Calculated properties

Calculations on wurtzite BP (space group P63mc) with GFN1-xTB (tight binding) yield a mean atomic volume of 12.0 A^3/atom. Experimentally, BP (F-43m) has a volume of 11.68 Å³/atom (diffraction).
Calculations on wurtzite MgS with PBEsol yield a mean atomic volume of 22.5 A^3/atom. Experiment gives MgS (Fm-3m) a volume of 17.61 Å³/atom (diffraction).